Simulation summary

[SOGGA11] wurtzite-stannite CdCu2S4Si: enthalpy of formation = -0.38 eV/atom
[DFT (PBEsol)] monoclinic niobium phosphide (NbP2) [C2/m, No. 12], ε_biax = +1% in the (001) plane, all other strains zero: frequency of the lowest Γ-point optical mode (negative values denote imaginary frequencies) = 162.6 cm⁻¹
[DFT (PBEsol)] trigonal hafnium molybdenum carbide (Hf2MoC3) [P-3m1, No. 164]: frequency of the lowest Γ-point optical mode (negative values denote imaginary frequencies) = 116.9 cm⁻¹
[r2SCAN meta-GGA] BaSi2 [P4332], +1.2% biaxial strain in the (001) plane (remark: doubtful: the gap is so narrow that the bands may be crossed or inverted): computed bandgap energy = 0.14 eV [experimental value: unstrained BaSi2 (Pnma): band gap = 1.24 eV (diffuse reflectance)]
[CAM-B3LYP] rhombohedral B2PSb [R3m, No. 160], at a pressure of 4 GPa: computed bandgap energy = 3.73 eV
[CHGNet 0.3.0 (machine-learned potential)] Ruddlesden-Popper Ba2O4Sn, [001]–[100] shear strain: +3%: frequency of the lowest Γ-point optical mode (negative values denote imaginary frequencies) = 80.21 cm⁻¹
[r2SCAN meta-GGA] orthorhombic intermetallic SrCuNiZn2 [Cmcm, No. 63], at the lattice parameters of SrNiAuZn2: electronic density of states near the Fermi level (within about 0.2 eV) = 0.524 states/eV per atom
[r2SCAN meta-GGA] rhombohedral ordered Sn0.6Si0.3Ge0.1 [R3m, No. 160], at a pressure of 3 GPa: frequency of the lowest Γ-point optical mode (negative values denote imaginary frequencies) = 29.90 cm⁻¹
[HSE06 hybrid DFT] rhombohedral magnesium mercury zinc sulfide (MgHgZn2S4) [R3m, No. 160], (0001)-plane biaxial strain: -2.4%: frequency of the lowest Γ-point optical mode (negative values denote imaginary frequencies) = 33.21 cm⁻¹
[SevenNet-l3i5 (machine-learned potential)] triclinic AgIn2NaSe3Te [P1, No. 1]: enthalpy of formation = -0.57 eV/atom
[DFT (PBEsol)] karelianite (O3V2), (10-10)-plane biaxial strain: -1% (remark: without LO-TO splitting): highest Γ-point phonon frequency = 647 cm⁻¹
[r2SCAN meta-GGA] ZrPtGa [P63/mmc]: volume = 17.2 Å³ per atom